GGA-PBE predicts that the (11-20) surface plane of SrMn2As2 (strontium manganese arsenide) (P-3m1) (7.9 Å film) (remark: not the ground state) has a density of states within about 0.2 eV of the Fermi energy of 0.702 states/eV per atom, a spin polarisation of the electronic states near the Fermi level of 5.62 % and a highest spin moment of any atom of 3.454 μB.
GGA-PBEsol predicts that a (311)-oriented slab of AuGe2 (gold germanide) (about 8 Å thick, with Sn for the outermost Ge) has a work function φ of 4.40 eV.
GGA-PBEsol predicts that TiMo3Al2C2 (titanium molybdenum aluminum carbide) (P3m1) has a density of states within about 0.4 eV of the Fermi energy of 0.448 states/eV per atom.
PBE+D3(BJ) predicts that Ga3AlO6 (R3) has an enthalpy of formation of -2.20 eV/atom.
GGA-PBEsol predicts that a (0001)-oriented omega-phase Zr surface (11.4 Å film) has a density of states within about 0.2 eV of the Fermi energy of 1.217 states/eV per atom.
PET-MAD-S 1.6 (machine-learned potential) predicts that the (11-20) surface plane of GaAlN2 (gallium aluminum nitride) (P3m1) (7.9 Å film) has a surface energy of 2.19 J/m².
GGA-PBE gives C substituting for N (site 3 of 4) in Sc5InN6 (P2/m) (1 in 12) (remark: doubtful) a total spin moment per cell of 0.112 μB and a highest spin moment of any atom of 0.019 μB.
GGA-PBE predicts that an Ag-for-Pb substitution (Ag_Pb) in A15 Nb3Pb (1 in 8) has an a-axis lattice constant of 5.351 angstrom, an average nearest-neighbor distance at the 12-coordinate dopant site of 2.954 angstrom and a relative change in volume per atom of -0.873 %.
GGA-PBEsol predicts that AgCuO4 (silver copper oxide) (Imma) has an a-axis lattice constant of 5.477 angstrom, a b of 6.066 angstrom, a c of 9.192 angstrom, a density ρ of 5.121 g/cm^3, an average nearest-neighbor distance of 1.929 angstrom and a shortest interatomic contact of 1.862 angstrom.
PBE0@PBE gives LaYO3 (lanthanum yttrium oxide) (P21/m) a calculated VBM–CBM gap of 6.56 eV.
GGA-PBE gives TaNbCN (Imm2) an enthalpy of formation of -0.73 eV/atom.
GGA-PBEsol predicts that the (11-20) surface plane of TiNiSi4 (titanium nickel silicide) (R-3m) (3.6 Å film) has an average nearest-neighbor distance of 2.303 angstrom, a distance between the top and bottom atomic planes of the slab of 2.115 angstrom and a shortest interatomic contact of 2.239 angstrom.
Experimentally, WP (Pnma) has a = 5.722, b = 3.243, c = 6.211 Å (MnP-type orthorhombic, 300 K, Pnma setting, powder X-ray diffraction, on the paper's own axes) and a density of 12.3 g/cm³ (MnP-type). GGA-PBEsol predicts that MnP-type WP (Pnma) has an a-axis lattice constant of 5.692 angstrom, a b of 3.228 angstrom, a c of 6.229 angstrom, a density ρ of 12.47 g/cm^3, an average nearest-neighbor distance of 2.457 angstrom and a shortest interatomic contact of 2.457 angstrom.
GGA-PBEsol gives Be2YTaSi2 (beryllium yttrium tantalum silicide) (P-3m1) a volume per atom of 14.5 Å³/atom.
GGA-PBE gives a neutral Ge vacancy defect (Vac_Ge) (next to 2 Ge and 2 Si) in Ge3Si2Sn (Imm2) (30-atom cell) a calculated energy gap between occupied and unoccupied states of 0.000 eV.
HSE predicts that a sheet of WMoSTe3 (C2/m) (1 layer) (remark: doubtful) has an electron affinity (EA) of 3.42 eV.
GGA-PBEsol predicts that a (0001)-oriented ilmenite CdO3Sn surface (R-3) (10.0 Å film) has an average nearest-neighbor distance of 2.080 angstrom, a distance between the top and bottom atomic planes of the slab of 7.897 angstrom and a shortest interatomic contact of 2.035 angstrom.
PBE0@PBE gives a sheet of Ga2TeSe (P-3m1) (1 layer) (remark: doubtful) an ionization potential of 5.82 eV.
r²SCAN predicts that a neutral Ti vacancy defect (Vac_Ti) in intermetallic TiMo (Cmmm) (32-atom cell, Mo-rich) (remark: doubtful: it includes the strain energy of another functional's geometry) has an E_f of 2.22 eV.
Experimentally, MoS2 (P63/mmc) has an electron affinity of 4 eV. rev-vdW-DF2 predicts that a sheet of 3R-MoS2 (R3m) (5 layers) (remark: doubtful) has an electron affinity (EA) of 4.76 eV.
r2SCAN+D3(BJ) gives In4SSeTe2 (Cm) a calculated direct band gap of 0.504 eV.
MS2 gives a sheet of FeI2 (under +0.5% of biaxial strain in its plane) (remark: not the ground state) a density of states within about 0.4 eV of the Fermi energy of 0.782 states/eV per atom, a spin polarisation of the electronic states near the Fermi level of -93.85 % and a highest spin moment of any atom of 3.386 μB.
GGA-PBEsol predicts that Li2BaCaH6 (lithium barium calcium hydride) (Fm-3m) has a density ρ of 3.028 g/cm^3, an average nearest-neighbor distance of 2.048 angstrom, an a-axis lattice constant of 7.565 angstrom, a mean Ba–neighbor distance (12 nearest neighbors) of 2.675 angstrom and a mean Ca–neighbor distance (12 nearest neighbors) of 2.675 angstrom.
GGA-PBE gives SSe3W2 (P3m1) a calculated widest band gap in the vicinity of the Fermi level of 0.825 eV and a calculated energy gap between occupied and unoccupied states of 0.825 eV.